Calculated properties

orthorhombic TiPd martensite / LAK (remark: in its own antiferromagnetic order) / net moment: 0.0 μB/atom
B2 ScIr (Pm-3m) / rVV10 / volume: 17 Å³/atom; vs experiment: volume = 16.48 Å³/atom (diffraction)
LBO (LiB3O5) (Pna21) / rVV10 / volume: 9 Å³/atom; vs experiment: volume = 9.09 Å³/atom (98 K, diffraction)
ε-FeSi (P213), r2SCAN-optimized structure / r2SCAN with its own U and V (remark: with U alone) / spin moment of Fe: 2.47 μB
Cs2Cd3Te4 (cesium cadmium telluride) (Ibam) / BLYP / volume: 45 Å³/atom; vs experiment: volume = 37.08 Å³/atom (diffraction)
C-type Sc2O3 / r2SCANh / lattice constant a: 9.819 Å; vs experiment: a = 9.844 Å (bixbyite)
sphalerite-type CdSe / B3LYP / bulk modulus: 45 GPa; vs experiment: CdSe (wurtzite, P63mc): bulk modulus = 53 GPa
intermetallic CaMg2Bi2 (P-3m1) / r2SCANh / lattice constant a: 4.746 Å / lattice constant c: 7.702 Å; vs experiment: a = 4.724, c = 7.651 Å (173 K, diffraction)
C14 TiCr2 / optB86b-vdW / isotropic shear modulus: 71.0 GPa / isotropic Young's modulus: 191 GPa / isotropic Poisson's ratio: 0.347 / elastic constant C11: 325 GPa / elastic constant C12: 149 GPa / elastic constant C13: 155 GPa
ferruccite (NaBF4) (Cmcm) / DFT-LDA / calculated least direct gap: 8.48 eV
CaB4O7 (P21/c) / rVV10 / energy of formation: -2.7 eV/atom; vs experiment: formation enthalpy = -798.8 kcal/mol (single crystal, 298 K)
Fe2Mo3O8 (iron molybdenum oxide) (P63mc) / optB86b-vdW / spin moment of Fe: 3.29 μB / spin moment of Mo: 0.07 μB; vs experiment: ordered moment = 4.6 μB (for Fe, 4.2 K, neutron powder diffraction)